Computed values

compound	space group	method	remark	result	measured
ceria (CeO2)	-	vdW-DF3-opt2	-	isotropic shear modulus 77.2 GPa; isotropic Young's modulus 203 GPa; isotropic Poisson's ratio 0.315; elastic constant C11 342 GPa; elastic constant C12 104 GPa; elastic constant C13 104 GPa	shear modulus 82.7 GPa (cubic fluorite, ceramic, ultrasonic shear sound speed and XRD density), Young's modulus 200 GPa (ceramic, 297 K), Poisson's ratio 0.311 (cubic), C11 403 GPa (fluorite, single crystal, 298 K), C12 105 GPa (Brillouin scattering)
Mn3Sn	P63/mmc	r²SCANh	-	isotropic shear modulus 40.8 GPa; isotropic Young's modulus 102 GPa; isotropic Poisson's ratio 0.256; elastic constant C11 122 GPa; elastic constant C12 38.4 GPa; elastic constant C13 46.9 GPa	C13 18.1 GPa (hexagonal kagome, antiferromagnetic, single crystal, 300 K, resonant ultrasound spectroscopy)
hcp terbium	P63/mmc	r²SCAN0	perhaps far from converged in the k-mesh	isotropic shear modulus 33.8 GPa; isotropic Young's modulus 80.5 GPa; isotropic Poisson's ratio 0.191; elastic constant C11 91.7 GPa; elastic constant C12 27.1 GPa; elastic constant C13 14.2 GPa	shear modulus 22.4 GPa (single crystal, Hill average of measured single-crystal constants), Young's modulus 55.7 GPa (CRC handbook value), Poisson's ratio 0.261 (derived from other measured elastic data), C11 67.88 GPa (single crystal, 295 K, ultrasonic pulse superposition), C12 24.98 GPa (α, close-packed hexagonal, single crystal, 300 K), C13 22.4 GPa (295 K, measured values compiled by Hearmon)
β-gallium(II) sulfide	P63/mmc	BEEF-vdW	-	isotropic shear modulus 14.5 GPa; isotropic Young's modulus 36.6 GPa; isotropic Poisson's ratio 0.268; elastic constant C11 98.0 GPa; elastic constant C12 23.2 GPa; elastic constant C13 4.9 GPa	C11 155 GPa (β, neutron scattering), C12 33.2 GPa (β, single crystal, Brillouin scattering), C13 15 GPa (β, single crystal, Brillouin scattering)
otavite (cadmium carbonate)	R-3c	SCAN	-	isotropic shear modulus 35.3 GPa; isotropic Young's modulus 95.4 GPa; isotropic Poisson's ratio 0.352; elastic constant C11 195 GPa; elastic constant C12 101 GPa; elastic constant C13 81.4 GPa	-
vanadium aluminum carbide MAX phase	-	LAK	-	isotropic shear modulus 138 GPa; isotropic Young's modulus 332 GPa; isotropic Poisson's ratio 0.204; elastic constant C11 353 GPa; elastic constant C12 94.3 GPa; elastic constant C13 110 GPa	shear modulus 116 GPa, Young's modulus 235 GPa, Poisson's ratio 0.2 (211 MAX phase)
gadolinium orthoferrite (GdFeO3)	-	r²SCAN	-	isotropic shear modulus 85.1 GPa; isotropic Young's modulus 222 GPa; elastic constant C11 287 GPa; elastic constant C13 143 GPa; elastic constant C33 297 GPa; elastic constant C44 90.5 GPa	-
Ba4Ru3O10	Cmce	optB86b-vdW	-	isotropic shear modulus 46.5 GPa; isotropic Young's modulus 122 GPa; isotropic Poisson's ratio 0.314; elastic constant C11 180 GPa; elastic constant C12 76.6 GPa; elastic constant C13 71.3 GPa	-
Cs2CuCl4	Pnma	revPBE+D3	-	isotropic shear modulus 3.98 GPa; isotropic Young's modulus 10.7 GPa; isotropic Poisson's ratio 0.342; elastic constant C11 19.1 GPa; elastic constant C12 5.1 GPa; elastic constant C13 8.8 GPa	-
platinum	Fm-3m	rVV10	-	isotropic shear modulus 45.6 GPa; isotropic Young's modulus 128 GPa; isotropic Poisson's ratio 0.406; elastic constant C11 278 GPa; elastic constant C12 203 GPa; elastic constant C13 203 GPa	shear modulus 61 GPa (fcc), Young's modulus 170 GPa (fcc, 293 K), Poisson's ratio 0.377 (cast), C11 347 GPa (fcc), C12 250.7 GPa (fcc, 298 K)
Ti2InC	P63/mmc	r²SCAN+D4	-	isotropic shear modulus 108 GPa; isotropic Young's modulus 259 GPa; isotropic Poisson's ratio 0.194; elastic constant C11 311 GPa; elastic constant C12 71.9 GPa; elastic constant C13 59.0 GPa	-
body-centered cubic sodium	-	DFT-LDA	-	isotropic shear modulus 3.18 GPa; isotropic Young's modulus 8.54 GPa; isotropic Poisson's ratio 0.345; elastic constant C11 10.3 GPa; elastic constant C12 8.7 GPa; elastic constant C13 8.7 GPa	shear modulus 2.53 GPa (bcc, 298 K), Young's modulus 6.8 GPa (bcc, 298 K), Poisson's ratio 0.342 (bcc), C11 7.6 GPa, C12 6.25 GPa (single crystal, 298 K)
tetragonal barium molybdate	-	BEEF-vdW	-	isotropic shear modulus 22.9 GPa; isotropic Young's modulus 59.8 GPa; isotropic Poisson's ratio 0.304; elastic constant C11 83.4 GPa; elastic constant C12 42.1 GPa; elastic constant C13 34.5 GPa	-
α-Sr3(PO4)2	R-3m	PBE+D3	-	isotropic shear modulus 45.6 GPa; isotropic Young's modulus 117 GPa; isotropic Poisson's ratio 0.285; elastic constant C11 149 GPa; elastic constant C12 62.2 GPa; elastic constant C13 51.9 GPa	-
YCu2	Imma	HSE	-	isotropic shear modulus 16.6 GPa; isotropic Young's modulus 46.6 GPa; isotropic Poisson's ratio 0.400; elastic constant C11 122 GPa; elastic constant C12 49.8 GPa; elastic constant C13 75.4 GPa	-
lithium tetraborate	I41cd	r²SCAN+rVV10	-	isotropic shear modulus 47.6 GPa; isotropic Young's modulus 106 GPa; isotropic Poisson's ratio 0.111; elastic constant C11 140 GPa; elastic constant C12 -5.3 GPa; elastic constant C13 27.9 GPa	C11 130.9 GPa (tetragonal), C12 3.57 GPa (tetragonal (4mm), single crystal), C13 30 GPa (single crystal)